First-principles data

ScPdSi (space group Pnma) was studied in DFT-PBEsol, where its bulk modulus B_0 equals 138 GPa.
TaNiGe (space group Pnma) was studied in DFT (LDA), where its V/N equals 13 Å³ per atom.
Within MACE-MPA-0 (machine-learned potential), BaCd₃O₄ (space group Cmmm) is found to have a Θ_D (elastic) of 241.2 K.
Within DFT-HSE06, Sr₂CaMgZn₂N₄ (space group Amm2) is found to have an avg. distance from Mg to its 5 NNs of 2.534 Å.
Within PET-OMat-S (machine-learned potential), YNiCuZn (space group R3m) is found to have a bulk modulus B_0 of 80 GPa.
ZrCuIn (space group P63/mmc) was studied in DFT-r2SCAN, where its crystallographic density D_x equals 8.150 g/cm3, its avg. NN distance r_NN equals 2.769 Å, its lattice constant a equals 4.623 Å, its lattice parameter c equals 5.936 Å and its mean distance between the copper site and the 11 closest atoms equals 2.933 Å.
Within DFT-r2SCAN, AuCd₅ (space group P6̄2m) is found to have a ρ × λ parallel to the c axis of 12.42 10⁻¹⁶ Ω m².
Within PET-MAD-S 1.6 (machine-learned potential), BaLuPd₂Ga₂ (space group P3̄m1) is found to have a stiffness matrix element C44 of 18.18 GPa, a Hill-averaged Poisson ratio of 0.331, a v_L (polycrystal) of 3.501 km/s, a polycrystalline transverse sound velocity of 1.759 km/s and a Θ_D (elastic) of 207.3 K.
Within DFT-PBEsol, AlPSe₄ (space group I4̄) is found to have a CBM effective mass of 0.53 m0.
Hg₂Cd₄S₃Se₃ (space group P3m1) was studied in r2SCAN+D4, where its CBM effective mass equals 0.06 m0.
SrPt2Cu3 (space group P6/mmm) (on the lattice of SrPt2Au3) was studied in DFT-HSE06, where its minimum optical phonon frequency ω_min at the Γ point (imaginary modes negative) equals 33.95 cm-1.
Hg₂Zn₂Se₃Te (space group Cm) was studied in M06-SX, where its computed E_gap equals 0.9 eV.
BeZn2Te3 (space group Imm2) was studied in DFT-r2SCAN, where its total (electronic + ionic) dielectric constant equals 10.
Ni4NbWAl6 (space group C2/m) was studied in DFT-HSE06, where its density of electronic states g(E) within roughly 0.4 eV on either side of the Fermi level equals 0.361 states/eV per atom, its Voigt–Reuss–Hill shear modulus equals 81.15 GPa, its VRH Young's modulus equals 209.4 GPa, its Hill-averaged Poisson ratio equals 0.290, its v_L (polycrystal) equals 6.268 km/s and its polycrystalline transverse sound velocity equals 3.408 km/s.
high-temperature hexagonal barium aluminum oxide was studied in r2SCANh+SOC, where its computed lowest direct bandgap equals 5.499 eV. In the lab, BaAl2O4 (P63) shows a band gap of 5.8 eV (approximate).
Within DFT-HSE06, LuAu₄In (space group Cmmm) is found to have a computed E_gap of 0.0 eV.
Hf₂MoAl₃ (space group R3̄m) was studied in AM05, where its density of electronic states g(E) within roughly 0.2 eV on either side of the Fermi level equals 0.668 states/eV per atom.
Within WC, wurtzite zinc monoxide (space group P6₃mc) is found to have a computed E_gap of 0.7 eV. In the lab, it shows a band gap of 3.2 eV (bulk).
NaTlSe₂ (space group P6̄m2) was studied in MACE-MPA-0 (machine-learned potential), where its stiffness matrix element C44 equals 7.43 GPa, its Hill-averaged Poisson ratio equals 0.347, its v_L (polycrystal) equals 2.465 km/s, its polycrystalline transverse sound velocity equals 1.194 km/s and its Θ_D (elastic) equals 127.4 K.
BaAg2Se2 (space group I41/amd) was studied in DFT-HSE06, where its crystallographic density D_x equals 5.623 g/cm3, its avg. NN distance r_NN equals 2.648 Å, its lattice constant a equals 6.647 Å, its lattice parameter c equals 13.66 Å and its mean distance between the selenium site and the 2 closest atoms equals 2.495 Å.
In2SSe2 (space group Cc) was studied in DFT-r2SCAN, where its orientationally averaged effective hole mass (harmonic average) equals 0.603 m0.
LaAg5 (space group F-43m) was studied in DFT-PBEsol (remark: doubtful), where its intraband plasma frequency ω_p (isotropic average) equals 2.938 eV.
Pb₂Hg₂ZnS₅ (space group I4̄m2) was studied in DFT-r2SCAN (remark: doubtful), where its orientationally averaged effective hole mass (harmonic average) equals 0.859 m0.
CdZn₃S₃Te (space group Cm) (+1.5% axial strain in the [100] direction) was studied in revPBE0, where its V/N equals 24 Å³ per atom.
Within DFT-r2SCAN, RbCsSc2Te4 (space group P-6m2) is found to have a CBM effective mass of 0.64 m0.
Ga₂Al₂AsSb₃ (space group R3m) was studied in DFT (LDA) (remark: doubtful: it includes the strain energy of another functional's geometry), where its formation energy per atom equals -0.2 eV/atom.
tellurium (space group P3₁21) was studied in DFT-r2SCAN, where its V/N equals 36 Å³ per atom. Measurements on it find a volume of 33.94 Å³/atom (diffraction).
Within DFT-r2SCAN, HfTiAl2 (space group P4/mmm) is found to have a formation energy per atom of -0.4 eV/atom.
ScZnGaSi (space group Pmmm) (at the lattice parameters of ScZnGaAl) was studied in DFT-PBEsol, where its density of electronic states g(E) within roughly 0.2 eV on either side of the Fermi level equals 0.433 states/eV per atom, its intraband plasma frequency ω_p (isotropic average) equals 6.590 eV and its bulk resistivity × MFP, directional mean equals 9.733 10⁻¹⁶ Ω m².
Within PET-OMAD-S+D3(BJ) (machine-learned potential), BaMgPH (space group P6₃mc) (-3% biaxial strain in (0001), no Poisson relaxation) (remark: without LO-TO splitting) is found to have a highest phonon wavenumber at q = 0 (without LO–TO splitting) of 1186 cm-1.
InSbCl₆ (space group P312) was studied in mBJ (remark: doubtful), where its CBM effective mass equals 1.81 m0.
Within DFT-PBEsol, MnFe₂S₄ (space group C2/m) (remark: doubtful: the cells may be in different spin or electronic states, so their differences needn't come from the stated change) is found to have a max. atomic spin moment m_s of 1.073 μB.